With r2SCAN meta-GGA, we obtain for CeNiZn [P-62m] a net spin moment of 0.15 μB per atom.
With r²SCANh, we obtain for Ba2CuRuO6 [P63/mmc] an enthalpy of formation of -1.87 eV atom⁻¹.
With r²SCAN+rVV10, we obtain for PdLu₂ [I4/mmm, #139] a maximum on-site magnetic moment of 0.20 μ_B, a saturation magnetisation μ_0M_s of 0.00 T, an unsigned degree of spin polarisation at EF of 0.00 % and an energy by which FM order is favored over the best competing order of -6.8 meV per magnetic atom.
With r2SCAN meta-GGA, we obtain for the (0001) surface of Ti2PSe2 [P63mc] (another cut) a γ_surf of 0.06 J/m^2.
With r2SCAN meta-GGA, we obtain for the (100) CoMnGe₂ surface [P2₁, #4] a work function Φ of 4.67 eV.
Calculations on AlOs₂Re₂V₃ [I4/mmm, #139] with r2SCAN meta-GGA yield a crystal density of 14.15 g/cm³, a ΔE vs. competing phases of 42 meV per atom, a cohesion energy of 6.58 eV atom⁻¹ and a Fermi-level density of states of 0.29 per eV per atom.
Calculations on CdS [P42/mnm] with r²SCAN+rVV10 yield a crystal density of 4.57 g/cm³, a ΔE vs. competing phases of 47 meV per atom and a cohesion energy of 2.94 eV atom⁻¹. In experiments on CdS (hexagonal, P63mc), the density is 4.82 g/cm³ (298 K). In experiments on CdS (phase not stated), the cohesive energy is 128 kcal/mol (atomization energy per formula unit).
With HSE06+D3, we obtain for W₄Sb₃As₃Se₈ [P3, #143] (spin polarisation off) a theoretical electronic band gap of 0.79 eV.
Calculations on CuPdY₃ [R3, #146] with r2SCAN meta-GGA (remark: the magnetic order is undecided) yield a maximum on-site magnetic moment of 0.04 μ_B, a saturation magnetisation μ_0M_s of 0.03 T and an unsigned degree of spin polarisation at EF of 2 %.
Calculations on Ni₃Li₂O₆ [C2/m, #12] with r2SCAN meta-GGA yield a modulus of rigidity of 64 GPa and an elastic modulus (E) of 161 GPa.
With r2SCAN meta-GGA, we obtain for perovskite-type Rh₃YB an average volume per atom of 14.6 Å³/atom. In the lab, Rh3YB (Pm-3m) shows a volume of 14.44 Å³/atom (diffraction).
Calculations on GaPdLa₂ [Amm2, #38] with r2SCAN meta-GGA yield a modulus of rigidity of 7 GPa and an elastic modulus (E) of 21 GPa.
Calculations on Mg7HfSn7GeF48 [R3] with r2SCAN meta-GGA yield a bulk elastic modulus of 19 GPa.
With r2SCAN meta-GGA, we obtain for MnPrB₄ [Pbam, #55] (remark: 4f moments left out) a net spin moment of 0.00 μB per atom.
With r2SCAN meta-GGA, we obtain for VTaO₃ [R3c, #161] a maximum on-site magnetic moment of 1.84 μ_B, a saturation magnetisation μ_0M_s of 0.42 T, an unsigned degree of spin polarisation at EF of 99 % and an energy by which FM order is favored over the best competing order of 57 meV per magnetic atom.
With r2SCAN meta-GGA, we obtain for CdAg₂GeO₄ [I4̄2m, #121] an average volume per atom of 15.0 Å³/atom.
Calculations on Ba5Bi3 [P63/mcm] with r²SCAN+rVV10 yield a maximum on-site magnetic moment of 0.06 μ_B.
Calculations on Sn₅Pt₂Ir₃Ti₅Li₃ [I4̄m2, #119] with r²SCAN+rVV10 yield an average volume per atom of 16.8 Å³/atom.
With HSE06 hybrid DFT, we obtain for Hf₂Sc₂Ba₄O₁₁ [Ima2, #46] a theoretical electronic band gap of 3.36 eV.
Calculations on Sr2NdTaO6 [P21/c] with HSE06 hybrid DFT (remark: 4f levels left out) yield a theoretical smallest valence-to-conduction band separation at the same k-point of 5.44 eV.
With r²SCAN+rVV10, we obtain for the (001) Al₃Ir₄CsGe surface [P4/nmm, #129] a γ_surf of 0.11 J/m^2.
With GGA-PBEsol, we obtain for the (001) Ta₂Ti₂NaN₅ surface [C2/m, #12] a work function Φ of 1.70 eV.
With r2SCAN meta-GGA, we obtain for BiCoHf₂ [P4/nmm, #129] a bulk elastic modulus of 46 GPa.
With r²SCAN+rVV10, we obtain for Bi₄CaO₉ [P2/c, #13] a bulk elastic modulus of 84 GPa.
With r2SCAN meta-GGA, we obtain for SnSc₂CsTe₂ [P3̄m1, #164] a modulus of rigidity of 10 GPa and an elastic modulus (E) of 28 GPa.
With r2SCAN meta-GGA, we obtain for Co3Ge2S2 [R-3m] (elements: metals) a lowest antisite pair formation energy of 2.58 eV.
Calculations on Re₂WN₃ [P4/mmm, #123] with r2SCAN meta-GGA yield an enthalpy of formation of -0.21 eV atom⁻¹.
Calculations on AcN₂ [C2/c, #15] with r2SCAN meta-GGA yield an enthalpy of formation of -0.94 eV atom⁻¹.
Calculations on B2O3 [P-6] with r²SCANh yield an average volume per atom of 14.2 Å³/atom. When B2O3 (P3121) is measured, the volume is 9.05 Å³/atom (diffraction).
Calculations on HfTaC [P3m1] with r2SCAN meta-GGA yield an average volume per atom of 14.9 Å³/atom.
Calculations on Rb₁₁SbTe₄ [I4/m, #87] with HSE06+D3 yield an enthalpy of formation of -0.97 eV atom⁻¹.
With r²SCAN+rVV10, we obtain for Ir₄Si₃As₂Te₃ [Pc, #7] a crystal density of 10.32 g/cm³, a ΔE vs. competing phases of 22 meV per atom and a cohesion energy of 5.40 eV atom⁻¹.